DFT results

formula & space group & system & method & remark & result & observed \\
\hline
BaSi$_{6}$ON$_{8}$ & Imm2 & - & r²SCAN & signs depend on the cell's orientation & electronic EO coefficient r$_{51}$^el 0.12 pm/V; electronic EO coefficient r$_{13}$^el 0.12 pm/V & - \\
Ag$_{4}$Au$_{2}$In$_{3}$ & P-1 & - & r²SCAN & - & zz component of the Au electric-field-gradient tensor in its principal axis system -4.16 ×10²¹ V/m²; Au quadrupolar asymmetry parameter η$_{Q}$ 0.34; magnitude of C$_{Q}$(Au) 55.0 MHz; highest zero-field quadrupole resonance frequency of the Au nuclei 28.0 MHz & - \\
Rb7AuO2I2 & Imm2 & 197Au Mössbauer spectrum & r²SCAN+rVV10 & - & Au quadrupole splitting -0.19 mm/s; zz component of the Au electric-field-gradient tensor in its principal axis system -1.60 ×10²¹ V/m²; Au quadrupolar asymmetry parameter η$_{Q}$ 0.88 & - \\
Ba$_{3}$SrMg$_{2}$ & P4/mmm & - & r²SCAN & - & maximum ρλ over the transport axes 65.5 ×10⁻¹⁶ Ω m² & - \\
monolayer MoSSe (S side down) on In(101) & - & - & r²SCAN+rVV10 & - & change in vacuum level upon adsorption of the 2D material -0.063 eV & - \\
Rb$_{6}$Co$_{3}$Cl$_{14}$ & P1 & - & r²SCAN+U+rVV10 & - & cell volume per atom 30 Å³/atom & - \\
RbAs2Cl8 & C2/m & - & r²SCAN+rVV10 shifted to the HSE06 gap & - & index of refraction n for 589 nm light 1.24 & - \\
Sc3MnCo8 & R3m & - & r²SCAN+SOC & - & magnetocrystalline anisotropy coefficient 0.14 MJ/m³; MAE 0.015 meV per magnetic atom; μ₀H_a 0.33 T; magnetic hardness parameter κ 0.39; BH_max limit 191 kJ/m³ & - \\
YVO$_{3}$ & P2$_{1}$/c & - & HSE & - & max abs(m) in V atomic spheres 1.50 Bohr magnetons & YVO3 (low-temperature perovskite phase (below 75 K), Pnma): ordered moment = 1.72 μB (single crystal, for V, neutron diffraction magnetic refinement) \\
RbUCl$_{4}$ & C2/c & - & r²SCAN+U shifted to the HSE06 gap & - & α$_{dir}$(589 nm) 2.8 per μm & - \\
tetragonal tantalum dioxide (110)/orthorhombic inverse perovskite Sr$_{3}$SiO(010) interface & - & - & r²SCAN+rVV10 & - & dipole potential step across the interface 1.40 eV & - \\
calcium nitride fluoride & Fd-3m & Mn$_\text{Ca}$ center, Δμ at the growth limit of lowest defect ΔH$_{f}$ & r²SCAN with HSE06 band edges & - & defect formation energy at mid-gap 0.57 eV & - \\